Simulation summary

## KBi2FeO6 (R3)
DFT-r2SCAN results
heat of formation: -1.34 eV atom⁻¹

## SrNi5Sb3 (Cmcm), compare: mixture
DFT-PBEsol results
V_PBEsol: 17.42 Å3/atom
PBEsol formation energy: -0.379 eV atom⁻¹

## distrontium nitride (Sr₂N) (R3̄m)
r²SCAN+rVV10 results
heat of formation: -0.72 eV atom⁻¹

## K₃Fe₂O₃(PO₄) (P1)
DFT-PBE results
maximum local moment m_max: 3.21 μB
saturation magnetization: 0.00 T
ferromagnetic stabilization energy relative to the lowest competing magnetic order: -618 meV per magnetic atom

## AsPTe3 (P1)
HSE06+D3 results
net magnetization: 0.00 μ_B/atom

## Pr₂Zn₆Ge₃ (P6̄2m)
DFT-PBE results
theoretical density: 7.00 g cm⁻³
energy above the convex hull of competing phases: -16 meV/atom
Fermi-level density of states: 0.14 per eV per atom

## TaCoP (Pnma)
DFT-r2SCAN results
theoretical density: 11.97 g cm⁻³
energy above the convex hull of competing phases: -64 meV/atom
cohesive energy: 6.16 eV atom⁻¹
Fermi-level density of states: 0.43 per eV per atom

## Lu2PdZn (Fm-3m)
DFT-r2SCAN results
atomic volume: 20.3 Å3/atom

## lithium magnesium nitride (LiMgN) (I4̄)
DFT-r2SCAN results
atomic volume: 10.3 Å3/atom

## ordered TiSe₀.₅S₂.₅ (Pm)
DFT-HSE06 results
atomic volume: 20.7 Å3/atom

## Ag2TcI6 (R-3), transition: Néel
r²SCAN+rVV10 fit to orders results
Curie–Weiss temperature ΘCW from exchange parameters fitted to magnetic orderings: -153 K

## Ca₂NbNi₃Sb₃ (Imm2)
DFT-PBE results
heat of formation: -0.56 eV atom⁻¹

## M-type ytterbium orthotantalate
DFT-PBE results
atomic volume: 12.3 Å3/atom
observed: volume = 11.89 Å³/atom (diffraction)

## Re₃Te₂S₂Cl (P1̄)
DFT-PBE results
theoretical density: 7.09 g cm⁻³
energy above the convex hull of competing phases: 12 meV/atom
cohesive energy: 4.92 eV atom⁻¹

## stannite copper zinc tin selenide
r²SCAN+rVV10 results
theoretical density: 5.72 g cm⁻³
energy above the convex hull of competing phases: 11 meV/atom
cohesive energy: 3.48 eV atom⁻¹
observed: density = 5.67 g/cm³ (stannite, 298 K)

## KNaSeO₃ (P6₃)
DFT-PBE results
net magnetization: 0.00 μ_B/atom

## CaCu5-type YCo₅, transition: Curie
PBE force theorem, Monte Carlo results
TC (magnetic force theorem): 1028 K
observed: Curie temperature = 977 K (crystalline compound)

## ordered VSb₀.₅P₀.₅ (Cmcm)
DFT-r2SCAN results
maximum local moment m_max: 1.48 μB
saturation magnetization: 0.00 T
unsigned degree of spin polarisation at EF: 0.0 %
ferromagnetic stabilization energy relative to the lowest competing magnetic order: -134 meV per magnetic atom

## Mn2BS4 (Fd-3m)
DFT-PBE results
net magnetization: 0.60 μ_B/atom

## Th₂RuSi₃ (Fmmm)
DFT-PBE results
atomic volume: 20.6 Å3/atom

## L21 Rh₂MnGe
DFT-r2SCAN results
maximum local moment m_max: 3.87 μB
saturation magnetization: 1.06 T
unsigned degree of spin polarisation at EF: 83 %
ferromagnetic stabilization energy relative to the lowest competing magnetic order: 144.5 meV per magnetic atom
observed: saturation moment per atom = 1.155 μB (saturation magnetisation)

## Np₃Zr₃Ru₄Hg₂ (P4/mmm)
DFT-PBE results
atomic volume: 20.2 Å3/atom

## ZnSiO3 (Cmme), compare: mixture
RPBE results
RPBE equilibrium volume: 14.74 Å3/atom
energy of formation E_f at the RPBE level: -2.105 eV atom⁻¹
observed: ZnSiO3 (C2/c): volume = 11.05 Å³/atom (diffraction); ZnSiO3 (phase not stated): formation enthalpy = -1260 kJ/mol (298 K)

## NaSrBO3 (P21/c)
DFT-r2SCAN results
theoretical density: 3.86 g cm⁻³
energy above the convex hull of competing phases: -32 meV/atom
cohesive energy: 5.69 eV atom⁻¹
observed: density = 3.824 g/cm³ (X-ray density, powder X-ray diffraction)

## CuIn₃Sb₂Se₂ (P4̄m2)
r²SCAN+rVV10 results
net magnetization: 0.00 μ_B/atom

## CdFeMo2O8 (P2)
r²SCAN+U results
maximum local moment m_max: 3.44 μB
saturation magnetization: 0.00 T
ferromagnetic stabilization energy relative to the lowest competing magnetic order: -2 meV per magnetic atom

## TiBe₂Si₂ (P3̄m1)
DFT-r2SCAN results
net magnetization: 0.00 μ_B/atom

## YMn₄Cu₄Al₄ (I4/mmm)
DFT-r2SCAN results
maximum local moment m_max: 3.73 μB
saturation magnetization: 0.00 T
unsigned degree of spin polarisation at EF: 0.0 %
ferromagnetic stabilization energy relative to the lowest competing magnetic order: -161.2 meV per magnetic atom

## BaZrO3 (P63/mmc)
DFT-r2SCAN results
theoretical density: 5.77 g cm⁻³
energy above the convex hull of competing phases: 145 meV/atom
cohesive energy: 6.70 eV atom⁻¹
observed: BaZrO3 (cubic, Pm-3m): density = 6.26 g/cm³ (theoretical density)

## Fe₂OBr₄ (C2/m)
r²SCAN+U+rVV10 results
theoretical minimum direct energy gap: 1.91 eV

## Pt2B (Fm-3m)
DFT-r2SCAN results
theoretical density: 17.17 g cm⁻³
energy above the convex hull of competing phases: 55 meV/atom
cohesive energy: 6.08 eV atom⁻¹
Fermi-level density of states: 0.24 per eV per atom

## TiNiBe₄ (Cmmm)
DFT-r2SCAN results
atomic volume: 9.8 Å3/atom